DFT results

* Pb2SSe (#156): r²SCAN volume per atom 34.5 Å^3/atom
* TaTi4W5 (#123): EAM (force field) volume per atom 16.6 Å^3/atom
* GaBN2 (#115): r²SCAN volume per atom 8.4 Å^3/atom
* HgZn4S2Te3 (Cm), -0.75% biaxial strain in the (001) plane: GGA-PBEsol volume per atom 25.2 Å^3/atom
* Au3Bi (#139): r²SCAN volume per atom 20.4 Å^3/atom
* Pb2NbIrO6 (Fm-3m): LDA volume per atom 12.4 Å^3/atom
* MgCu2SiTe3S (#7): GGA-PBEsol volume per atom 24.7 Å^3/atom
* BaIrAlO6 (P-31m): GGA-PBEsol volume per atom 14.1 Å^3/atom
* Hf2Zr2CN3 (R-3m): r²SCAN volume per atom 12.0 Å^3/atom
* Mg2SbPO6 (#63): GGA-PBEsol volume per atom 12.1 Å^3/atom
* NbWMo2Co12 (P-6m2): GGA-PBEsol volume per atom 11.2 Å^3/atom
* Au4Si (I4/m): r²SCAN+SOC volume per atom 17.1 Å^3/atom
* HfTaSeTe3 (#6), +2% (001) biaxial strain: r²SCAN+rVV10 volume per atom 28.3 Å^3/atom
* CdHgZn4O6 (#156): B3LYP volume per atom 14.0 Å^3/atom
* V2Cu (#164): PET-OMat-S (machine-learned potential) volume per atom 13.0 Å^3/atom
* LiNbIrAl (#216): LDA volume per atom 14.0 Å^3/atom
* URuSb2 (#129): MS0 (remark: doubtful) volume per atom 21.3 Å^3/atom
* HgZn3Se4 (#115): PBEsol+U volume per atom 23.9 Å^3/atom
* Y3Co2Sn3 (#12), -0.75% (001) biaxial strain: GGA-PBEsol volume per atom 21.3 Å^3/atom
* C4H12Br4FeP (#216), -1% (001) biaxial strain: SevenNet-l3i5+D3(BJ) (machine-learned potential) volume per atom 14.4 Å^3/atom
* AgAuNiSn (#156), at 5 gigapascals: AM05 volume per atom 16.3 Å^3/atom
* PbSe2 (lead diselenide) (#60): r²SCAN volume per atom 31.4 Å^3/atom
* Si3Ge6C (R3m), -2% uniaxial strain along [0001]: GGA-PBEsol volume per atom 19.5 Å^3/atom
* MoFe2B4 (#71), +1% (001) biaxial strain: GGA-PBEsol volume per atom 8.2 Å^3/atom [experimental value: unstrained MoFe2B4 (Immm): volume 8.47 Å³/atom (diffraction)]